Simulation summary

Crystal & Space group & Case & Theory & Remark & Result & experimental value \\
\hline
SrNiF6 & R-3m & -4.5% isotropic strain within the (11-20) plane & MACE-MPA-0+D3(BJ) (machine-learned potential) & - & cell volume per atom 12.2 Å³ per atom & unstrained SrNiF6 (R-3m): volume 12.02 Å³/atom (diffraction) \\
ordered Hf0.75Zr1.25S & Cm & - & DFT-HSE06 & - & calculated band gap 0.00 eV & - \\
Cs3SO4F & P-43m & - & HSE06+BSE & - & binding energy of the lowest Q = 0 exciton 1.334 eV; refractive index at 589 nm including excitonic effects 1.583 & - \\
SrAuCuSi2 & F222 & - & DFT-r2SCAN & - & DOS near EF (about ±0.4 eV) 0.308 states/eV per atom & - \\
gallium(II) sulfide & R-3m & shear strain of +1.12% between the [1-100] and [0001] directions & N12-SX & - & calculated lowest direct band-gap energy E_dir 2.773 eV & GaS (3-layer polytype, R-3m): band gap 2.55 eV (film, room-temperature photoluminescence) \\
Tl2LiIrCl6 & I4/m & - & DFT-HSE06 & - & compression modulus 25 GPa & - \\
ZrSn2S3Se3 & P3m1 & - & r²SCAN+D3(BJ) & - & cell volume per atom 24.3 Å³ per atom & - \\
PdCu2 & C2/m & P = 2 GPa & DFT-HSE06 & - & cell volume per atom 12.9 Å³ per atom & - \\
K2ThSnS4 & P2/m & - & DFT-r2SCAN & - & electron band mass 0.93 m_e & - \\
Sc2SiGeO7 & Cm & - & DFT (LDA) & - & calculated lowest direct band-gap energy E_dir 4.522 eV & - \\
CsCl-type MgTl & - & - & DFT-PBEsol & - & D_calc 8.016 g/cm3; mean nearest-neighbour distance 3.134 Å; a 3.618 Å; average distance from the Mg site to its 8 nearest neighbors 3.134 Å & a = 3.635 Å (CsCl type (B2)) \\
LaAu2Si2 & I4/mmm & - & DFT-PBEsol & - & formation enthalpy -0.63 eV atom⁻¹ & - \\
face-centered cubic platinum & - & uniaxial [001] strain of +1% & HISS & - & cell volume per atom 15.0 Å³ per atom & unstrained Pt (Fm-3m): volume 15.08 Å³/atom (diffraction) \\
aluminum vanadate & F-43m & - & DFT-r2SCAN & - & electron band mass 3.40 m_e & - \\
Sc4BiSb3Se4 & I4mm & - & DFT-HSE06 & - & DOS near EF (about ±0.4 eV) 0.364 states/eV per atom & - \\
aluminum monoxide & I4/mmm & - & DFT (LDA) & - & cell volume per atom 12.5 Å³ per atom & - \\
Zr4Ta4HgAu3 & I4mm & - & MACE-MPA-0 (machine-learned potential) & - & cell volume per atom 19.7 Å³ per atom & - \\
primitive-mixed CuAu CZTS & - & - & DFT-r2SCAN & - & cell volume per atom 19.8 Å³ per atom & Cu2ZnSnS4 (I-4): volume 20.02 Å³/atom (293 K, diffraction) \\
Na2LiInBrCl5 & P1 & - & DFT-PBEsol & - & compression modulus 15 GPa & - \\
Cu2SbAsS8 & C2 & - & r²SCAN+D3(BJ) & - & D_calc 3.237 g/cm3; mean nearest-neighbour distance 2.211 Å; a 12.37 Å; lattice parameter b 8.638 Å; cell parameter along the c axis 5.693 Å; interaxial angle β in the conventional cell 101.9 ° & - \\
MgZn3Se2Te2 & Pm & - & DFT-PBEsol & without LO-TO splitting & top zone-centre optical mode 281 cm⁻¹ & - \\
rhodium & I4/mmm & - & DFT-r2SCAN & - & cell volume per atom 14.1 Å³ per atom & Rh (Fm-3m): volume 13.75 Å³/atom (diffraction) \\
strontium nitride fluoride & R-3m & - & BLYP & - & electron band mass 0.32 m_e & - \\
Y3LiCu2 & P4/mmm & - & DFT-r2SCAN & - & D_calc 4.944 g/cm3; mean nearest-neighbour distance 3.016 Å; a 3.516 Å; cell parameter along the c axis 10.89 Å; average distance from the Li site to its 8 nearest neighbors 3.240 Å & - \\